Computed values

formula & space group & case & theory & remark & result & measured \\
\hline
Li₁₆N₈Nb₂O & R3̄, no. 148 & Pb substitutional on Li (next to 5 Li and 4 N), 1 of 16 replaced & PBE & - & mean distance between the dopant and its 9 nearest neighbours 2.915 angstrom; lattice volume change on a per-atom basis 23.38 % & - \\
InLi & Pm3̄m, no. 221 & (110) surface, 18.9 Å thick film & r2SCAN+D4 & doubtful: it includes the strain energy of another functional's geometry & γ_surf 0.49 J/m² & - \\
orthorhombic NiSi & Pnma, no. 62 & (100) surface, 10.1 Å thick film & LDA & - & workfunction 5.02 eV & NiSi (Pnma): work function 4.82 eV \\
Si7Ge & Cm & P substituting for Ge, 1 in 4 & PBE & - & substitution energy E_sub 0.12 eV & - \\
MgHgZnTe3 & P3m1 & (11-20) surface, 4.5 Å film & PBE & doubtful: it includes the strain energy of another functional's geometry & γ_surf 0.23 J/m² & - \\
LaO₈Si₂Ta & I4̄m2, no. 119 & (100) surface, 3.4 Å thick film & PBEsol & - & γ_surf 0.88 J/m² & - \\
Au₃Ga₄In₂ & P3̄m1, no. 164 & (0001) surface, 10.8 Å thick film & PBE+D3(BJ) & - & workfunction 3.96 eV & - \\
cubic BaO₃Zr & - & As substitutional on O, with 4.17% arsenic & PBE0@PBE & - & calculated gap between the highest occupied and lowest unoccupied levels 1.823 eV; total magnetization of the cell 1 μB; largest local magnetic moment (spin contribution) 0.259 μB & - \\
ZrS2 & - & neutral Zr vacancy in a sheet, 36-atom cell & PBEsol & - & ionization potential (IP) 6.36 eV & - \\
GaIn₂Te₃ & P3̄m1, no. 164 & neutral antisite Te on the In sublattice, 24-atom simulation cell & r2SCAN & - & avg. 1NN radial relaxation around the defect (+ outward, − inward) 0.086 angstrom; largest displacement of a host atom 0.100 angstrom & - \\
monoclinic Cr₃Se₄ & C2/m, no. 12 & (001) surface, 17.2 Å thick film & PBE & - & γ_surf 1.02 J/m² & - \\
CrN₅Zr₄ & Immm, no. 71 & - & HSE06 & - & calculated energy band gap 0.00 eV & - \\
CdHg₂Te₃ & P3m1, no. 156 & (112̄0) surface, 6.9 Å thick film & PBEsol & - & EA 4.05 eV & - \\
Al₃Cu₂ & - & (010) thin film, approximately 9 Å thick, {331} in cubic notation & optB88-vdW & - & density of states within about 0.2 eV of the Fermi energy 0.369 states/eV per atom & - \\
Fe₂HfMoSb₂ & R3m, no. 160 & - & PET-OMat-S (machine-learned potential) & - & lowest zone-center optical phonon frequency (negative if imaginary) 115.2 cm-1 & - \\
ordered CdSe₀.₅Te₀.₅ & R3m, no. 160 & (112̄0) surface, 4.5 Å thick film & LDA & - & ionization potential (IP) 5.66 eV & - \\
ordered WS₀.₅Se₁.₅ & P3m1, no. 156 & Sb substitutional on Se (site 2 of 3), 1 of 12 replaced & PET-OMat-S (machine-learned potential) & doubtful: it includes the strain energy of another functional's geometry & substitution energy E_sub 1.65 eV & - \\
Cl₄Th & I4₁/amd, no. 141 & (110) surface, 17.9 Å thick film & HSEsol & - & ionization potential (IP) 9.14 eV & - \\
Ge₂LaTi & Cmcm, no. 63 & - & SevenNet-l3i5 (machine-learned potential) & - & G_H 26.49 GPa; VRH-averaged elastic modulus E 71.67 GPa; Poisson's ratio (Voigt–Reuss–Hill average) 0.353; longitudinal wave velocity of the polycrystalline aggregate 4.322 km/s; speed of sound (shear waves, polycrystal) 2.060 km/s; Debye temperature (elastic) 245.9 K & - \\
BiSbAs2O8 & Pm & - & LDA & - & volume 14.1 Å³/atom & - \\
TaMoC2 & P-6m2 & N substituting for C, 1 in 24 & LDA & doubtful: it includes the strain energy of another functional's geometry & substitution energy E_sub -2.54 eV & - \\
Sc₂Se₂Te & R3̄m, no. 166 & freestanding sheet, 1L & rev-vdW-DF2 & - & ionization potential (IP) 5.82 eV & - \\
Al2O3 & Pbcn & neutral Al vacancy, 40-atom cell & PBE+D3 & - & calculated largest energy gap near the Fermi level 4.904 eV; calculated gap between the highest occupied and lowest unoccupied levels 0.030 eV & undoped Al2O3 (R-3c): band gap 8.8 eV \\
ordered AgAl₀.₅Ga₀.₅Se₂ & I4̄, no. 82 & neutral antisite Al on the Ag sublattice (site 2 of 2), pure-element reservoirs, 40-atom supercell & PET-OMat-S (machine-learned potential) & - & defect formation enthalpy ΔH_f 0.69 eV & - \\
monoclinic Nb6C5 & C2/m & (110) surface, 9.1 Å film & PBEsol & - & density of states within about 0.2 eV of the Fermi energy 0.509 states/eV per atom & - \\
BrIPb & P3m1, no. 156 & - & rev-vdW-DF2 & - & unit-cell parameter a 4.501 angstrom; c-axis length 6.661 angstrom; mass per unit volume 5.884 g/cm³; average nearest-neighbour interatomic distance 3.127 angstrom; average spacing between neighboring layers 6.661 angstrom & - \\
ordered InAs₀.₄Sb₀.₆ & Cm, no. 8 & - & PBE & - & unit-cell parameter a 7.913 angstrom; b lattice parameter 4.572 angstrom; c-axis length 18.84 angstrom & - \\
Cs3RbIrCuC4 & P3m1 & - & PBEsol & - & m_e* 0.46 m_0 & - \\
ordered Sn₀.₅Si₀.₅ & I4̄m2, no. 119 & (100) surface, 13.4 Å thick film & PBE & - & γ_surf 0.60 J/m² & - \\
WMoSeS2Te & - & sheet & r2SCAN & doubtful & ionization potential (IP) 6.13 eV & - \\
N₂O₃Rb₂S₂Se & Pm, no. 6 & - & PBEsol & - & mean S NN distance 1.713 angstrom; mean Se NN distance 1.891 angstrom & - \\
ordered ZnSe₀.₅Te₀.₅ & P3m1, no. 156 & (112̄0) surface, 6.2 Å thick film & PBE & - & EA 3.44 eV & - \\